First-principles data

Task: estimate the r2SCAN result for RuCoW in Imm2.
Answer: magnetic moment 0.65 μB per atom

Q: What does rVV10 give for ZnYAsS in R-3m?
A: The second-order elastic constant C44 is 23.01 GPa and the Hill-averaged Poisson ratio is 0.353.

Task: estimate the r2SCAN result for In2Na2OSe3 in C2.
Answer: CBM effective mass 0.24 m_e

Task: estimate the PBEsol result for BSi2As in I-42d (-0.5% biaxial strain in the (100) plane).
Answer: lowest Γ-point phonon frequency excluding acoustic modes (imaginary reported as negative) 143.0 cm^-1

Task: estimate the vdW-DF-cx result for MgTaRh2 in I4/mmm.
Answer: volume per atom 15.2 Å^3/atom

Task: estimate the HSE06 result for PbBiO2F in P21/m (+0.75% uniaxial strain along [001]).
Answer: calculated lowest direct bandgap 3.401 eV

Q: What does HSE06 give for Mo3Ta2C2N3 in P-6m2?
A: The electronic DOS in a window of about ±0.2 eV centered on the Fermi energy is 0.182 states/eV per atom.

Task: estimate the LDA result for CuFeN in P4/nmm (at 4 GPa).
Answer: magnetic moment 0.79 μB per atom

Task: estimate the r2SCAN result for ZnMg2BeS4 in P-42m.
Answer: ρ 2.656 g/cm³, average nearest-neighbor distance ⟨dNN⟩ 2.251 Å, lattice parameter a 5.360 Å, unit-cell edge length c 5.469 Å, average distance between Zn and its 4 nearest neighbours 2.353 Å and average distance between Mg and its 4 nearest neighbours 2.426 Å

Q: What does DSH give for AlAs (aluminium arsenide) ((111) in-plane biaxial strain of +2%)?
A: The calculated electronic band gap is 2.19 eV.
Measurements on unstrained AlAs (F-43m) find a band gap of 2.16 eV.

Q: What does PBEsol give for RhPt5 in Cmmm (-1.5% biaxial strain in the (010) plane)?
A: The calculated electronic band gap is 0.00 eV.

Q: What does PBEsol give for Ag2RbFrTe2 in P-3m1?
A: The bulk modulus B0 is 27 GPa.

Q: What does PBEsol give for SrCaW2O8 in I-4?
A: The static dielectric constant is 10.7.

Task: estimate the HSE06 result for SrHgAsH in P3m1.
Answer: calculated electronic band gap 0.87 eV

Task: estimate the r2SCANh result for CoAuAg2O4 in Pm (remark: doubtful: it relaxed to a cell whose proportions differ from the given one's by over 8%).
Answer: maximum atom-resolved spin moment 1.716 μB

Task: estimate the HSE06 result for Sn2GePb5 in Pm (+4.5% (001) biaxial strain, out-of-plane dimension fixed).
Answer: electronic DOS in a window of about ±0.2 eV centered on the Fermi energy 0.174 states/eV per atom, ΔE vs. the undeformed cell 35.42 meV/atom and direction-averaged in-plane stress σip (positive for tension) 3.020 GPa

Task: estimate the r2SCAN result for InAgGeO4 in I-4 (remark: doubtful).
Answer: static dielectric constant 8.1

Q: What does r2SCAN give for InAgY4 in P4/mmm?
A: The electronic DOS in a window of about ±0.2 eV centered on the Fermi energy is 1.234 states/eV per atom, the direction-averaged Drude plasma frequency is 2.697 eV, the in-plane Drude plasma frequency is 3.080 eV, the Drude plasma energy ħω_p along the c axis is 1.687 eV, the product of resistivity and electron mean free path, averaged over directions is 19.47 10⁻¹⁶ Ω m² and the (ρλ)_ab is 15.04 10⁻¹⁶ Ω m².

Q: What does LDA give for Bi3Al5Se3 in Pmm2?
A: The volume per atom is 28.9 Å^3/atom.

Task: estimate the rev-vdW-DF2 result for Ga2B5N6P in R3m (remark: doubtful: it includes the strain energy of another functional's geometry).
Answer: formation energy per atom -0.56 eV/atom

Q: What does HLE16 give for HgZnMg2S4 in P-42m?
A: The CBM effective mass is 0.32 m_e.

Task: estimate the PBEsol result for L12 NiPt3 (+2.25% [110]/[001] shear strain).
Answer: electronic DOS in a window of about ±0.2 eV centered on the Fermi energy 1.573 states/eV per atom, Fermi velocity averaged over the Fermi surface 2.953 10⁵ m/s, maximum atom-resolved spin moment 0.729 μB and shear component of the stress tensor 2.710 GPa

Task: estimate the r2SCAN50 result for Ni2RbCs3O4 in Amm2.
Answer: maximum atom-resolved spin moment 1.686 μB and ΔH_mix relative to Cs2NiO2 (I4/mmm) and Rb2NiO2 (I4/mmm) 7.650 meV/atom

Q: What does Stillinger-Weber (force field) give for Hg5SSeTe3 in R3m (uniaxially strained by +2% along [0001], zero transverse strain)?
A: The lowest Γ-point phonon frequency excluding acoustic modes (imaginary reported as negative) is 22.79 cm^-1.

Q: What does HSE06 give for rock-salt HfN in Fm-3m (+5.4% shear strain between [001] and [110])?
A: The calculated electronic band gap is 0.00 eV.
Experimentally, unstrained HfN (Fm-3m) has a band gap of 0 eV (a metal, no gap).

Task: estimate the SevenNet-l3i5 (machine-learned potential) result for Al4GaN5 in I-4.
Answer: Debye temperature derived from elastic moduli 800.2 K

Q: What does PBEsol give for K3OI in P4/mmm?
A: The calculated electronic band gap is 1.08 eV.

Task: estimate the PBEsol result for YAlO2S in P4mm (remark: doubtful).
Answer: direction-averaged hole mass mh (harmonic mean) 0.768 m_e

Task: estimate the r2SCAN result for PbSnSe4O12 in P-1.
Answer: formation energy per atom -0.99 eV/atom

Task: estimate the AK13 result for low-temperature orthorhombic sodium cyanide in Pmmn.
Answer: calculated lowest direct bandgap 6.615 eV

Task: estimate the r2SCAN result for BaSrAg in I4mm.
Answer: formation energy per atom -0.17 eV/atom

Task: estimate the PBEsol result for YIn2ScN4 in C2/m (remark: doubtful).
Answer: direction-averaged hole mass mh (harmonic mean) 0.600 m_e